First-principles data

According to r²SCAN, In4Ga2P3As3 (space group #6) has a lattice constant a of 7.178 Å, a lattice constant b of 4.137 Å and a lattice constant c of 10.16 Å.
According to r²SCAN, a substitutional nitrogen impurity at the oxygen site (4-fold site) in KSbP2O8 (space group #148) (substituted fraction x = 1/32) has a substitution energy of 5.88 eV.
At the r²SCAN level, a substitutional arsenic impurity at the antimony site in Cu3SbSe4 (space group #121) (substituted fraction x = 1/4) shows a lattice constant a of 5.639 Å, a lattice constant c of 11.24 Å, a mean distance from the doped site to its 4 nearest neighbours of 2.484 Å and a change in volume per atom of -1.347 %.
At the HSE level, a substitutional silver impurity at the palladium site in PdAl2 (space group #62) (substituted fraction x = 1/8) shows a density of states within about 0.4 eV of the Fermi level of 0.196 states/eV per atom.
According to r2SCAN+SOC, the (11-20) surface of Ta4AuC2As (space group P-6m2) (8.1 Å film) (remark: doubtful: it includes the strain energy of another functional's geometry) has a surface energy of 2.50 J/m2.
According to N12, CaTaNi4Pd2 (space group #115) has a volume of 13.9 Å³/atom.
According to HSE12s, Pb substituting for In in MgInVO4 (space group Imma) (1 in 4) has a net spin moment of the cell of 7 μB and a largest spin moment on one atom of 1.853 μB.
According to HSE, a neutral fluorine interstitial in Cd4SSe2Te (space group #160) (periodic cell with 48 atoms) has a calculated widest gap near the Fermi level of 0.978 eV and a calculated gap between filled and empty levels of 0.000 eV.
According to r²SCAN, a neutral nitrogen interstitial in MoCo8 (space group #139) (supercell size: 27 atoms, chemical potential limit: Co-rich) has a formation energy of -0.14 eV.
At the GGA-PBEsol level, a (11-20)-oriented surface of SrAuAs (space group #187) (film thickness 6.6 Å) shows a surface energy of 0.85 J/m2.
At the HSE level, Ta2W4Mo (space group R-3m) shows a density of states within about 0.4 eV of the Fermi level of 0.315 states/eV per atom.
At the GGA-PBEsol level, EuRu2As2 (space group I4/mmm) shows a volume of 17.9 Å³/atom.
According to r2SCAN-L, BeCdHgTe3 (space group #8) has a calculated band gap of 1.01 eV.
At the SG4 level, a (1 0 0)-oriented surface of CaZrV2O8 (space group #119) (film thickness 10.5 Å) shows an ionization energy of 7.21 eV.
According to r2SCAN-L, a (0 1 0)-oriented surface of CaPtSi (space group #62) (film thickness 8.7 Å) (remark: doubtful: it includes the strain energy of another functional's geometry) has a surface energy of 1.02 J/m2.
At the r2SCAN+rVV10 level, a (1 1 0)-oriented surface of SnSe (space group #87) (film thickness 12.1 Å) shows an electron affinity of 3.94 eV. Experimentally, SnSe (orthorhombic (GeS-type, Pnma)) has an electron affinity of 4.03 eV ((100) face, photoemission plus optical absorption).
According to MACE-MPA-0 (machine-learned potential), a (0 1 0)-oriented surface of Sr2ZrO4 (space group #55) (film thickness 15.3 Å) has a surface energy of 1.06 J/m2.
According to AM05, a neutral carbon self-interstitial in Si2C (space group #10) (periodic cell with 24 atoms) has a density of states within about 0.4 eV of the Fermi level of 0.161 states/eV per atom.
At the r2SCAN+rVV10 level, neutral zinc on the tellurium site in BeZn2Se2Te (space group #156) (periodic cell with 24 atoms) shows a calculated widest gap near the Fermi level of 1.416 eV and a calculated gap between filled and empty levels of 0.190 eV.
According to GGA-PBEsol, a (0 0 1)-oriented surface of SrPtH4 (space group #71) (film thickness 14.0 Å) has a surface energy of 0.27 J/m2.
According to HSE, In2GaAlS6 (space group C2/c) has a calculated smallest direct gap of 2.313 eV.
According to r²SCAN, Ru4Al7Sb (space group #2) (far configuration) has a calculated gap between filled and empty levels of 0.000 eV.
According to GGA-PBEsol, Pt substituting for Ni in MnNiP (space group P-62m) (11.1% Pt) has a density of states within about 0.4 eV of the Fermi level of 0.627 states/eV per atom, a spin polarisation near the Fermi level of -47.82 %, a net spin moment of the cell of 20.33 μB and a largest spin moment on one atom of 2.354 μB.
According to GAM, SrNiCuSi (space group #187) has a density of states within about 0.2 eV of the Fermi level of 0.493 states/eV per atom.
At the r2SCAN+SOC level, the neutral molybdenum vacancy in WMoGe2Si2 (space group #123) (relative to the pure elements, supercell of 24 atoms) shows a formation energy of 3.02 eV.
According to GAM, WNi2 (space group #71) has a density of states within about 0.4 eV of the Fermi level of 0.612 states/eV per atom.
At the vdW-DF3-opt2 level, In7AlAs8 (space group #25) shows a calculated gap between filled and empty levels of 0.042 eV.
At the optB88-vdW level, Cr substituting for Mn in TiW2Mn (space group F-43m) (1 in 8) shows a density of states within about 0.4 eV of the Fermi level of 0.714 states/eV per atom.
According to r²SCAN, Sb substituting for Zn (site 4 of 5) in CdZn5Te6 (space group P3m1) (1 in 15) has a largest spin moment on one atom of 0.357 μB.
According to N12-SX, the (11-20) surface of KCdSbCl6 (space group P312) (10.3 Å film) has an ionization energy of 7.48 eV.
According to r²SCAN, a substitutional chlorine impurity at the oxygen site in double perovskite Sr2AlNbO6 (substituted fraction x = 1/24) has a calculated widest gap near the Fermi level of 3.281 eV and a calculated gap between filled and empty levels of 0.000 eV.
At the HSE level, the neutral copper vacancy in CuH3NCl (space group #199) (periodic cell with 48 atoms) shows a calculated widest gap near the Fermi level of 3.921 eV and a calculated gap between filled and empty levels of 0.000 eV.